Computed values

Crystal; Symmetry; Case; Theory; Remark; Theoretical smallest direct gap [eV]; experiment
SnGeO₄(100); Pmn2₁, orthorhombic; 4.6 Å thin film; PBE; doubtful: the gap is so narrow that the bands may be crossed or inverted; 0.132; -
monoclinic indium(II) selenide; -; 2D sheet, 1 layer thick; HSE06@PBE; -; 2.662; bulk InSe (rhombohedral, R3m): smallest direct gap = 1.35 eV
Ge₃H; -; 2D sheet, Cl substituted for the outermost H atoms; r²SCAN; -; 0.616; -
α-stannous selenide; Pnma, orthorhombic; 2D sheet, number of layers: 2; HSE06@PBE; -; 1.363; bulk SnSe (Pnma): smallest direct gap = 1.3 eV (bulk)
YAl3N4; P3m1; (11-20) surface, 6.5 Å film; PBEsol; -; 2.321; -
ZnCdO₂(112̄0); P3m1, trigonal; 8.4 Å thin film; HSE03; -; 1.927; -
GeSi2N4; P21/m; (010) surface, 5.9 Å film; PBE0@PBE; -; 3.627; -
rhombohedral diantimony triselenide; -; -; r2SCAN+D4; -; 0.149; Sb2Se3 (phase not stated): smallest direct gap = 1.17 eV (polycrystal, stoichiometric)
2H-tungsten(IV) telluride; -; 2D sheet, number of layers: 4; HSE06@PBE; -; 1.451; -
Na₂BrF; P4/mmm, tetragonal; -; PBE; -; 4.468; -
2H-stannic sulfide; -; 2D sheet, number of layers: 5; LDA; -; 1.483; bulk SnS2 (CdI2 type (C6), P-3m1): smallest direct gap = 2.88 eV (direct transition, optical absorption)
In₂AsSb(112̄0); P3m1, trigonal; 9.1 Å thin film; r²SCAN; -; 1.145; InAs0.50Sb0.50 (alloy, zinc blende, F-43m): band gap = 0.11 eV (film, 5 K, magneto-infrared transmission)
Sn2SSe; Pmc21; sheet, 2 layers; PBE0@PBE; -; 2.304; -
Ga₂InN₃; Cm, monoclinic; -; HSE06@PBE; -; 1.568; -
zirconium(IV) oxide(100); P4₂/nmc, tetragonal; 7.2 Å thin film; PBE0@PBE; -; 6.120; ZrO2 (tetragonal, P42/nmc): smallest direct gap = 5.87 eV (film, nanostructure, 5 nm layers in Al2O3 nanolaminate, Al2O3 absorption subtracted, optical transmission and reflection)
chalcopyrite CuAlSe2; I-42d; (110) surface, 5.9 Å film; HSE03; -; 1.525; bulk CuAlSe2 (I-42d): band gap = 2.6 eV